{"compound": "PtCu₃", "space_group": "Cmmm", "method": "HSE06", "remark": "doubtful: it includes the strain energy of another functional's geometry", "formation energy [eV atom⁻¹]": -0.17, "expt.": "PtCu3 (Pm-3m): formation enthalpy -43.2 kJ/mol"}
{"compound": "MgNbOsGa", "space_group": "F-43m", "method": "PET-MAD-S 1.6+D3(BJ) (machine-learned potential)", "lowest zone-center optical phonon frequency (negative if imaginary) [cm-1]": 161.0}
{"compound": "Sb₂S₅ (antimony(V) sulfide)", "space_group": "C2/c", "method": "r²SCAN", "remark": "without LO-TO splitting", "highest Γ-point phonon frequency [cm-1]": 358}
{"compound": "CuBi₂VO₆", "space_group": "C2/m", "method": "PET-OMat-S (machine-learned potential)", "remark": "without LO-TO splitting", "highest Γ-point phonon frequency [cm-1]": 655}